DFT results

crystal; symmetry; system; functional; remark; result; experiment
intermetallic Nb3Ta2Mo2; R-3m; on the lattice of Nb3Ru2Mo2; r²SCAN; -; bulk modulus 279 GPa; -
intermetallic InAl2; P-3m1; -2% biaxial strain in the (0001) plane; r²SCAN; -; lowest Γ-point phonon frequency excluding acoustic modes (imaginary reported as negative) 43.85 cm⁻¹; -
LiHfNO; Pmmn; -; RPA@r2SCAN; doubtful: it includes the strain energy of another functional's geometry; enthalpy of formation -2.32 eV per atom; -
Cu2CaGeTe4; Aem2; -; MACE-MPA-0 (machine-learned potential); -; volume per atom 29.6 Å³ per atom; -
intermetallic Au8Zn2Al; C2/m; -; mTASK; -; electronic DOS in a window of about ±0.4 eV centered on the Fermi energy 0.241 states/eV per atom; -
Pb3Ge5Se2Te6; Cm; +1% uniaxial strain along [100]; PET-OMat-S (machine-learned potential); -; volume per atom 30.4 Å³ per atom; -
paramelaconite (Cu4O3); -; -2.4% biaxial strain in the (110) plane; HISS; -; magnetic moment per atom 0.29 μB/atom; -
cobalt tungsten germanide Co2WGe2; I4/mmm; -; LDA; -; electronic DOS in a window of about ±0.2 eV centered on the Fermi energy 0.866 states/eV per atom; -
LuVO3; Pnma; at 15 GPa; HSE06; doubtful; computed VBM–CBM gap 2.19 eV; -
CdAlNO; Pmc21; on the lattice of ZnAlNO; r²SCAN; -; computed minimum vertical band gap 2.482 eV; -
CaFeAgSi2; I-4m2; -; PBEsol+SOC; not the ground state; "electronic DOS in a window of about ±0.2 eV centered on the Fermi energy 0.718 states/eV per atom; max. atomic spin moment m_s 1.907 Bohr magnetons; maximum absolute site-resolved orbital moment m_orb 0.053 Bohr magnetons"; -
Ba2CuAgSb2; P-6m2; +2% uniaxial strain along [11-20], other dimensions held; B3PW91; -; computed VBM–CBM gap 0.82 eV; -
NbPb2S5Se; P3m1; on the lattice of NbSn2S5Se; r2SCAN-L; -; electronic DOS in a window of about ±0.2 eV centered on the Fermi energy 0.328 states/eV per atom; -
yttrium gallium oxide Y6Ga2O; Fm-3m; -; LDA; -; computed VBM–CBM gap 0.00 eV; -
calcium magnesium selenide CaMg5Se6; C2/m; -; PBEsol; -; "transverse wave speed c_T in a polycrystalline solid 3.118 km/s; Debye temperature derived from elastic moduli 372.4 K"; -
Ba6SSe3Te2; C2/m; -2.4% biaxial strain in the (100) plane, other dimensions held; HSE06; -; computed VBM–CBM gap 2.35 eV; -
strontium copper palladium phosphide Sr2CuPd3P4; P-4m2; -3% biaxial strain in the (001) plane; PBEsol; -; computed VBM–CBM gap 0.00 eV; -
AuCd2SnBi; P3m1; -; r²SCAN; -; volume per atom 26.5 Å³ per atom; -
CaRuC; P4/nmm; -; r2SCAN+SOC; -; enthalpy of formation 0.01 eV per atom; -
Rb2PbCl4; C2/m; -; PBEsol; doubtful; directionally averaged hole effective mass (harmonic mean) 1.898 m₀; -
indium vanadium oxide In3VO7; R3m; -; DD-PBE0; -; computed VBM–CBM gap 4.95 eV; -
intermetallic La2CuAu3Sn4; P-4m2; -; PBEsol; -; volume per atom 23.2 Å³ per atom; -
hafnium silicide HfSi; P63/mmc; -; rSCAN; -; "electronic DOS in a window of about ±0.2 eV centered on the Fermi energy 0.159 states/eV per atom; average v_F 4.759 10⁵ m/s"; -
AuS2Br; C2221; -; r2SCAN+rVV10; -; volume per atom 25.9 Å³ per atom; -
intermetallic URhAl; P-62m; +2.25% uniaxial strain along [0001]; PET-OMat-S (machine-learned potential); -; volume per atom 18.7 Å³ per atom; unstrained URhAl (P-62m): volume = 18.79 Å³/atom (diffraction)
intermetallic Ir3CuZn4; Cmcm; -; PET-OMat-S (machine-learned potential); -; volume per atom 13.8 Å³ per atom; -
titanium lead selenide TiPbSe; P4/nmm; -; BEEF-vdW; -; volume per atom 22.9 Å³ per atom; -
Ge3Si6C5; R3m; -; rev-vdW-DF2; -; enthalpy of formation 0.56 eV per atom; -
intermetallic Re2IrNi3Ga2; P-4m2; -; SevenNet-l3i5 (machine-learned potential); doubtful: it relaxed to a cell whose proportions differ from the given one's by over 8%; enthalpy of formation -0.05 eV per atom; -
intermetallic IrCu3Al4; P4/mmm; -; r²SCAN; -; electronic DOS in a window of about ±0.2 eV centered on the Fermi energy 0.315 states/eV per atom; -
SnPb5Se5Te; P3m1; -; TASK; doubtful; directionally averaged hole effective mass (harmonic mean) 0.148 m₀; -
intermetallic W2Ru5; R-3m; -; HSE06; -; computed VBM–CBM gap 0.00 eV; -